At the PET-MAD-S 1.6 (machine-learned potential) level, BaCa3Si8 (R32) shows a V/N of 22.3 Å³ per atom.
At the DFT-r2SCAN level, W₂IrNi (Pmm2) shows a V/N of 14.1 Å³ per atom.
At the DFT-r2SCAN level, IrCu2Al3 (P-3m1) shows a V/N of 13.1 Å³ per atom.
At the DFT-PBEsol level, LaRhAs (I41md) shows a V/N of 21.4 Å³ per atom. Experimentally, it has a volume of 21.84 Å³/atom (diffraction).